Calculated properties

- Al1 Pd2 Pt2 (I4/mmm), [100] axis strained uniaxially by +1%: r²SCAN lattice parameter c 18.20 Å, theoretical density 14.20 g/cm^3, mean NN distance 2.644 Å, shortest bond length from Pd to its first coordination sphere 2.554 Å, largest Pd–ligand distance in the first coordination shell 2.861 Å, average transverse strain -0.387 %
- Mn2 Mo1 N1 (R3m), (11-20) biaxial strain, ε = +1%: GGA-PBEsol lattice parameter c 20.75 Å, theoretical density 8.678 g/cm^3, mean NN distance 2.120 Å, shortest bond length from N to its first coordination sphere 1.939 Å, largest N–ligand distance in the first coordination shell 1.987 Å, strain component in the direction normal to (11-20) -0.865 %
- Sr2CuWO6 (I4/m), -1.5% biaxial strain in the (100) plane: r²SCAN lattice parameter c 8.475 Å, theoretical density 7.024 g/cm^3, mean NN distance 2.060 Å, shortest bond length from Sr to its first coordination sphere 2.607 Å, largest Sr–ligand distance in the first coordination shell 2.732 Å, strain component in the direction normal to (100) 1.161 %; vs experiment: unstrained Sr2CuWO6 (I4/m): a = 5.417, c = 8.398 Å (diffraction)
- CrCo8 (I4/mmm), +2.4% uniaxial strain along [100]: GGA-PBEsol (remark: doubtful) lattice parameter c 3.420 Å, theoretical density 9.143 g/cm^3, mean NN distance 2.451 Å, shortest bond length from Co to its first coordination sphere 2.450 Å, largest Co–ligand distance in the first coordination shell 2.514 Å, average transverse strain -0.604 %